DFT results

Formula, Space group, System, Method, Remark, Result, expt.
MnFeAl, P4/nmm, "(101) surface, 10.7 Å film", MVS, doubtful, electron work function 4.0 eV, -
cadmium diarsenide(100), P2_1/c, 9.6 Å film, TASK, -, ionisation energy 4.2 eV, -
HCrO2, Cc, "neutral O_i defect, 32-atom cell", r2SCAN, -, largest displacement magnitude among host-lattice atoms 0.747 Å, -
Zr2N2Te, P63/mmc, "Bi substituting for Te, 1 in 6", r2SCAN, -, D(E) averaged from about 0.4 eV below to about 0.4 eV above E_F 0.141 states/eV per atom, -
cotunnite hafnium oxide(010), -, 8.2 Å film, PBEsol, -, computed bandgap 3.8 eV, bulk HfO2 (phase not stated): band gap = 5.6 eV
HoMn2Si2, I4/mmm, -, PBEsol, -, lattice parameter a 3.846 Å; unit-cell parameter c 10.14 Å; crystallographic density D_x 7.327 g/cm³; mean nearest-neighbour distance 2.461 Å; minimum interatomic distance 2.332 Å, "a = 3.909, c = 10.424 Å (diffraction)"
Hf4ZrN4, I4/m, "W_Hf defect, 1 in 16", HSE06, doubtful: it includes the strain energy of another functional's geometry, substitution energy 3.2 eV, -
AgBi2F8(110), C2/m, 10.5 Å film, LDA, doubtful: it includes the strain energy of another functional's geometry, γ_surf 0.7 J m-2, -
HfPtPd2, Cmcm, -, HSE12s, -, computed bandgap 0.0 eV, -
LaCoN3, P-1, "(100) surface, 16.2 Å film", HSE06, -, mean nearest-neighbour distance 1.649 Å; vertical distance between the film's topmost and bottommost nuclei 15.30 Å; minimum interatomic distance 1.145 Å, -
scheelite-type scandium vanadate, -, "Sb_Sc defect, 1 in 4", PBEsol, -, substitution energy 6.3 eV, -
Ca4Ir4Ru3Au, P2/m, -, LDA, doubtful: it includes the strain energy of another functional's geometry, E_f -0.3 eV atom⁻¹, -
HfMnO4, P2/c, "(010) surface, 10.3 Å film", HISS, not the ground state, highest spin moment of any atom 2.702 μB, -
Sb3Te2, R-3m, "(10-11) surface, 10.9 Å film", LDA, -, electron work function 5.0 eV, -
WTiSi2C4(11-20), P3m1, 7.9 Å film, r2SCAN, -, electron work function 4.2 eV, -
PdCu2Al(110), F-43m, 8.3 Å film, TM, doubtful, D(E) averaged from about 0.2 eV below to about 0.2 eV above E_F 0.301 states/eV per atom, -
Fe4NiAl3, Cmmm, -, PET-OMat-S (machine-learned potential), doubtful: the cell and its end members may not have kept one structure, "energy of mixing ΔE_mix (reference states: Fe5Al3 and Ni5Al3, both in space group Cmmm) 108.9 meV per atom", -
PtSSe, P-3m1, "free-standing 2D crystal, 1 layer", optB88-vdW, doubtful, EA 4.2 eV, -
MoMn2Al, P4/mmm, -, vdW-DF-C09, -, D(E) averaged from about 0.2 eV below to about 0.2 eV above E_F 1.055 states/eV per atom; average v_F 2.125 10⁵ m/s; DOS spin polarization near E_F -36.70 %; highest spin moment of any atom 0.321 μB, -
vanadyl molybdate, P4/n, "W_Mo defect, 1 in 4", HSE06, doubtful, net spin magnetic moment per cell 4 μB, -
ZrCoSi, Pnma, "Hf substituting for Zr, 1 in 8", PBEsol, -, D(E) averaged from about 0.4 eV below to about 0.4 eV above E_F 0.704 states/eV per atom, -
Ti2TaCo3(101), P4/mmm, 5.5 Å film, r2SCAN+rVV10, -, D(E) averaged from about 0.2 eV below to about 0.2 eV above E_F 0.955 states/eV per atom, -
Ca2LaYGa4SiGe3, Cm, -, HSE06, -, "D(E) averaged from about 0.4 eV below to about 0.4 eV above E_F 0.297 states/eV per atom; energy of mixing ΔE_mix (reference states: Ca2LaYGa4Si4 and Ca2LaYGa4Ge4, both in space group C2/m) 2.372 meV per atom", -
LaNiO2, P4/mmm, -, PBEsol, -, lattice parameter a 3.883 Å; unit-cell parameter c 3.355 Å, "a = 3.958, c = 3.363 Å (infinite-layer tetragonal, 300 K, powder XRD)"